Compound & Space group & Case & Method & Remark & Calculated electronic band gap [eV] & expt. \\
\hline
Sr2FeAlO6 & Fm-3m & - & r²SCANh & - & 0.9 & - \\
SrPd5 & P6/mmm & - & r²SCAN & - & 0.0 & - \\
Na3AlTe3 & P21/c & - & HSE & - & 2.9 & - \\
LaAgNb2O7 & P4/mmm & - & HSE & - & 2.4 & - \\
CuAl2-type Fe2B & - & - & r²SCAN & - & 0.0 & band gap = 0 eV (a metal, no gap) \\
Li2IrF6 & P-31m & - & HSE & - & 2.2 & - \\
MgBe2N2 & P-3m1 & - & HSE & - & 5.4 & - \\
AcVO4 & I41/a & - & r²SCAN & - & 3.7 & - \\
HgSO4 & F-43m & - & HSE & - & 3.6 & HgSO4 (Pmn21): band gap = 4.13 eV (298 K, UV-Vis-NIR transmittance) \\
LiPrGe2 & Pnma & - & r²SCAN & 4f levels left out & 0.0 & - \\
Ca2Mg(CO3)3 & P31c & - & HSE & - & 6.7 & - \\
B2O3-II & - & - & HSE & - & 10.6 & B2O3 (α, hexagonal, P3121): band gap = 9.0 eV \\
Rb3AuGe4 & Pmmn & start: r²SCAN & GW (G0W0 from r²SCAN) & - & 1.6 & - \\
CsLiCd3O4 & Cm & - & HSE & - & 2.3 & - \\
MgVO3 & P-1 & - & HSE & - & 3.0 & - \\
LaPS3 & Pna21 & - & HSE & - & 1.7 & - \\